Within r²SCAN, Rb₂RuO₄ in #62 is found to have an energy of formation of -1.48 eV/atom.

BeGa₂SiP₄ in #121 was studied in r²SCAN+rVV10, where its energy of formation equals -0.47 eV/atom.

LuAuTe₂ in #156 was studied in r²SCAN+rVV10, where its energy of formation equals -0.86 eV/atom.

Within PBE, YNi₂ in #191 is found to have an energy of formation of -0.39 eV/atom.

Ni9Bi in I4/mmm was studied in r²SCAN, where its energy of formation equals 0.03 eV/atom.

Within r²SCAN+rVV10, RbSrCl₃ in #107 is found to have an energy of formation of -2.48 eV/atom.

Within r²SCAN, GaNbO₄ in #12 is found to have an energy of formation of -2.57 eV/atom.

As measured, Mg2SiO4 (forsterite, Pnma) has a formation enthalpy of -2175.7 kJ/mol (298 K). Mg₂SiO₄ in #122 was studied in r²SCAN, where its energy of formation equals -3.02 eV/atom.

Within HSE06, Ba₅Nb₄O₁₅ in #164 is found to have an energy of formation of -3.02 eV/atom.

Ra₂AcSbO₆ in #186 was studied in HSE06, where its energy of formation equals -2.46 eV/atom.

Within r²SCAN, RuIr₂B₂ in #194 is found to have an energy of formation of -0.23 eV/atom.

SrRh₂Si₂ in #139 was studied in r²SCAN, where its energy of formation equals -0.98 eV/atom.

MgMnO₂ in #15 was studied in PBE+U, where its energy of formation equals -2.44 eV/atom.

NaMnP₂O₇ in #1 was studied in r²SCAN+U, where its energy of formation equals -2.40 eV/atom.

Within r²SCAN, Fe₂GaGeN₄ in #82 is found to have an energy of formation of -0.22 eV/atom.

Within r²SCAN, CaLuRh₃Si in #166 is found to have an energy of formation of -0.88 eV/atom.

Within r²SCAN+rVV10, TaSCl₃ in #7 is found to have an energy of formation of -1.47 eV/atom.

Within HSE06, Ba₂HfSiO₆ in #225 is found to have an energy of formation of -3.10 eV/atom.

Within r²SCAN, Pa₂NiPTe in #194 is found to have an energy of formation of -1.02 eV/atom.

ThPt₂Si in #63 was studied in r²SCAN, where its energy of formation equals -1.20 eV/atom.

Within r²SCAN, KCdP in P4/nmm is found to have an energy of formation of -0.48 eV/atom.

Within r²SCAN+U, LiNiVF₇ in #20 is found to have an energy of formation of -2.82 eV/atom.

Experiment gives Li2TiO3 (C2/c) a formation enthalpy of -1671 kJ/mol (298.15 K, National Bureau of Standards selected value). Within PBE, Li₂TiO₃ in #12 is found to have an energy of formation of -2.64 eV/atom.

Within r²SCAN+rVV10, KBiHf₂O₆ in #146 is found to have an energy of formation of -2.94 eV/atom.

NaLi2As in P63/mmc was studied in r²SCAN, where its energy of formation equals -0.64 eV/atom.

Within PBE, Rh₃Ga in #194 is found to have an energy of formation of -0.28 eV/atom.

CuNi₂O₃ in #12 was studied in HSE06, where its energy of formation equals -1.20 eV/atom.

Within r²SCAN+rVV10, MnCuSb in F-43m is found to have an energy of formation of -0.12 eV/atom.

KCu2NbSe4 in Ama2 was studied in r²SCAN, where its energy of formation equals -0.87 eV/atom.

Within r²SCAN, Na₂AgCd₂O₂F₃ in #107 is found to have an energy of formation of -1.88 eV/atom.

CeBC₃ in #65 was studied in PBE, where its energy of formation equals -0.11 eV/atom.

Within PBE, PrZn₃ in #62 is found to have an energy of formation of -0.33 eV/atom.